DFT results

| compound | symmetry | system | method | remark | result | experiment |
|---|---|---|---|---|---|---|
| α′-Ag3In | - | - | MACE-MPA-0 (machine-learned potential) | without LO-TO splitting | highest zone-center phonon frequency 132 cm-1 | - |
| Al2Co4NbTi | Pmm2, #25 | +2% uniaxial strain along [001] | RPBE | - | computed band gap 0.0 eV | - |
| BaO5Ti2 | C2/m, #12 | - | r2SCAN meta-GGA | - | computed band gap 2.2 eV | BaO5Ti2 (C2): optical gap 3.4 eV (roughly, at an unstated temperature, from the optical absorption edge, on a single crystal) |
| NiPtSi2 | Pmn21, #31 | +1% uniaxial strain along [100] | DFT (PBEsol) | - | density of states within about 0.2 eV of the Fermi level 0.274 states/eV per atom; energy relative to the unstrained cell 0.503 meV/atom; uniaxial stress, positive in tension 1.252 GPa | - |
| CaCl6Sr2 | I4/mmm, #139 | - | HSE06@PBE | - | computed band gap 5.4 eV | - |
| PbTaTe3 | P63/mmc, #194 | - | DFT (PBEsol) | - | density of states within about 0.2 eV of the Fermi level 0.585 states/eV per atom | - |
| S5SbTa | I4mm, #107 | - | DFT (PBE) | doubtful | volume 37 Å³/atom | - |
| WRu | P4/mmm | - | RPBE | - | volume 15 Å³/atom | - |
| InAl3O6 | R3 | -1.5% biaxial strain in the (10-10) plane | DFT (PBE) | - | volume 10 Å³/atom | - |
| Ba2O6TiZr | P4/mmm, #123 | started as P4mm | MACE-MPA-0 (machine-learned potential) | - | energy relative to the P4/mmm structure 0.00 meV/atom | - |
| Ge5N8Si | Cc, #9 | -2.4% biaxial strain in the (001) plane | DFT (PBEsol) | - | energy relative to the unstrained cell 15.99 meV/atom; mean in-plane stress, positive in tension -8.907 GPa | - |
| vacancy-ordered double perovskite Cs2I6Sn | - | -1% biaxial strain in the (001) plane | DFT (PBEsol) | - | volume 43 Å³/atom | unstrained Cs2I6Sn (Fm-3m): volume 43.67 Å³/atom (293 K, diffraction) |
| Se2Zn | P63/mmc, #194 | - | PET-OMat-S (machine-learned potential) | doubtful: it includes the strain energy of another functional's geometry | energy relative to the pyrite structure 273.0 meV/atom | - |
| WTiO4 | Cmmm | - | DFT (PBEsol) | - | density of states within about 0.2 eV of the Fermi level 0.586 states/eV per atom | - |
| FH2Sc | P4/mmm, #123 | - | PW91 | - | mean electron effective mass 1.04 m_e | - |
| cadmoselite (CdSe) | - | - | Stillinger-Weber (force field) | - | shear modulus (Hill average) 31.29 GPa; Young's modulus (Hill average) 78.56 GPa; elastic constant C11 97.10 GPa; elastic constant C12 33.84 GPa; elastic constant C13 29.64 GPa; elastic constant C33 101.3 GPa | shear modulus 15.3 GPa, Young's modulus 50 GPa, C11 74.1 GPa (hexagonal, single crystal, constant electric field), C12 46.1 GPa (wurtzite), C13 39.3 GPa (hexagonal, single crystal, constant electric field), C33 83.6 GPa (hexagonal) |
| Mg3Cd3Zn2S8 | C2/m | at 6 GPa | DFT (PBE) | - | hole mass (harmonic mean over directions) 0.521 m_e | - |
| alpha-PbO2-type O2Ti | - | - | DFT (PBE) | - | hole mass (harmonic mean over directions) 1.525 m_e | O2Ti (anatase, I41/amd): hole mass 0.8 m_e (298 K) |
| Zn2Al2O5 | P63/mmc | at 12 GPa | DFT (PBEsol) | - | volume 10 Å³/atom | - |
| TaNb3N4 | P-6m2 | - | MACE-MPA-0 (machine-learned potential) | - | elastic constant C44 169.7 GPa | - |
| Al5CoCu3 | P2/m, #10 | at 4 GPa | PW91 | - | net magnetic moment 0.0 μB/atom | - |
| C8Ta7Zr | P2/m, #10 | at 7.5 GPa | DFT (PBEsol) | - | volume 11 Å³/atom | - |
| Li3Pb | Fm-3m, #225 | - | r2SCAN+D3(BJ) | - | density of states within about 0.2 eV of the Fermi level 0.302 states/eV per atom; mean Fermi velocity 8.771 10⁵ m/s; shear modulus (Hill average) 20.12 GPa; Young's modulus (Hill average) 49.03 GPa; elastic constant C11 39.63 GPa; elastic constant C12 23.79 GPa | - |
| CdS2Zn | P63mc, #186 | +1% biaxial strain in the (10-10) plane | DFT-LDA | - | hole mass (harmonic mean over directions) 0.382 m_e; energy relative to the unstrained cell 1.480 meV/atom; mean in-plane stress, positive in tension 1.097 GPa | - |
| InO6Sc3 | R3, #146 | - | SevenNet-0 (machine-learned potential) | - | bulk modulus 164 GPa | - |
| InAuO | Cmme | - | DFT (PBE) | - | density of states within about 0.4 eV of the Fermi level 0.131 states/eV per atom | - |
| CNVZr | P4/mmm, #123 | - | PET-OMat-S (machine-learned potential) | - | formation energy -0.9 eV/atom | - |
| AlIn3P4 | Cm, #8 | -2.4% uniaxial strain along [001], other dimensions held | r2SCAN meta-GGA | - | computed smallest direct gap 1.652 eV | AlIn3P4 (alloy, P63mc): band gap 2.05 eV (nanostructure, 300 K, cathodoluminescence) |
| wurtzite InSb | P63mc | +2% biaxial strain in the (10-10) plane | PET-MAD-S 1.6 (machine-learned potential) | - | lowest optical phonon at the zone centre (negative if imaginary) 36.18 cm⁻¹ | - |
| H2Mg4O5 | P-3m1, #164 | +1.5% uniaxial strain along [1-100] | optB88-vdW | - | computed smallest direct gap 4.426 eV | - |
| NW | P63mc, #186 | - | r2SCAN meta-GGA | - | formation energy -0.1 eV/atom | NW (phase not stated): formation enthalpy -24 kJ/mol |
| HfO6Pb2Zr | P4/mmm, #123 | - | DFT (PBE) | - | volume 14 Å³/atom | - |